At the r2SCAN meta-GGA level, LiMgPtAs [F-43m] shows a V/N of 15.3 Å³ per atom.
According to DFT-LDA, A15-type V3Ge has a V/N of 12.8 Å³ per atom. In experiments on it, the volume is 13.48 Å³/atom (diffraction).
According to r2SCAN meta-GGA, VTiZrN3 [P-3m1, #164] (P-3m1 order with 33% unlike pairs) has a V/N of 10.1 Å³ per atom.
According to r2SCAN meta-GGA, YSr2O3 [P-3m1, #164] (P-3m1 order with 33% unlike pairs) has a V/N of 15.8 Å³ per atom.
At the HSE06 hybrid DFT level, Zn4Fe3Ru [P4/mmm, #123] (remark: doubtful: the cell isn't fully relaxed) shows a V/N of 13.7 Å³ per atom.
According to PET-OMat-S+D3(BJ) (machine-learned potential), NiPt2Ti3Ge3 [P3m1, #156] has a V/N of 16.5 Å³ per atom.
At the PET-OMat-S (machine-learned potential) level, Co6TaTi5 [Cmmm, #65] shows a V/N of 13.5 Å³ per atom.
At the vdW-DF-cx level, MgGeSe2 [P4/mmm, #123] shows a V/N of 21.9 Å³ per atom.
According to DFT (PBEsol), GaNiLa2O6 [C2/m, #12] (no spin) has a V/N of 11.3 Å³ per atom.
According to DFT (PBEsol), Cu5Ge [R32] has a V/N of 11.9 Å³ per atom.
According to r²SCAN+D4, MgO2 [Pa-3] has a V/N of 9.3 Å³ per atom.
At the PET-OMAD-S (machine-learned potential) level, CdCu3S3Se [Pmm2] shows a V/N of 19.3 Å³ per atom.
At the r²SCAN+SOC level, AlAuTi [P63/mmc, #194] (+0.75% biaxial strain in the (10-10) plane) shows a V/N of 16.3 Å³ per atom.
According to MACE-MPA-0+D3(BJ) (machine-learned potential), WCl3Br [C2/m, #12] has a V/N of 23.7 Å³ per atom.
According to PET-OMat-S (machine-learned potential), SrPdFeBi2 [F222] has a V/N of 26.5 Å³ per atom.
According to DFT (PBEsol), VAu6Ni [P4/mmm] has a V/N of 16.2 Å³ per atom.
At the DFT (PBEsol) level, ZnAuLa2Si2 [P-6m2, #187] shows a V/N of 22.3 Å³ per atom.
According to r2SCAN meta-GGA, NbSi3C2Ge2 [P-4m2, #115] has a V/N of 14.6 Å³ per atom.
At the rev-vdW-DF2 level, NbHf3O8 [P-4m2, #115] (remark: doubtful: the cell isn't fully relaxed) shows a V/N of 10.9 Å³ per atom.
According to r2SCAN meta-GGA, hcp indium has a V/N of 26.6 Å³ per atom. As measured, In (I4/mmm) has a volume of 26.14 Å³/atom (diffraction).
According to DFT (PBEsol), In5N2Sb3 [Imm2, #44] (at 2 GPa) has a V/N of 22.3 Å³ per atom.
At the PBEsol+D3 level, oxygen (O) [P41212, #92] shows a V/N of 15.6 Å³ per atom.
According to rVV10, Pt3VS3Se5 [P3m1, #156] has a V/N of 20.9 Å³ per atom.
At the r²SCAN+D3(BJ) level, Ag2W2NbTa3 [Pmm2, #25] (at 3 GPa) shows a V/N of 16.8 Å³ per atom.
At the r2SCAN meta-GGA level, BaKAs [P-62m, #189] shows a V/N of 35.0 Å³ per atom.
According to SevenNet-l3i5 (machine-learned potential), Ti6InSn [Pm-3] has a V/N of 18.0 Å³ per atom.
At the MACE-MPA-0 (machine-learned potential) level, CoIrHfSc [F-43m, #216] (+2% biaxial strain in the (110) plane) shows a V/N of 16.8 Å³ per atom.
At the MACE-MPA-0 (machine-learned potential) level, SnCo5As2 [Immm, #71] shows a V/N of 13.5 Å³ per atom.
At the EAM (force field) level, W6PtCu [P4/mmm] shows a V/N of 16.7 Å³ per atom.
At the r2SCAN meta-GGA level, Hf3GeN [Cmcm, #63] (+0.8% biaxial strain in the (100) plane) shows a V/N of 16.1 Å³ per atom.
At the r²SCAN+rVV10 level, Ti4CoNi3 [Cm] (Cm order with 25% unlike pairs) shows a V/N of 13.2 Å³ per atom.
According to EAM (force field), AlAg6Ni [P4/mmm, #123] has a V/N of 16.3 Å³ per atom.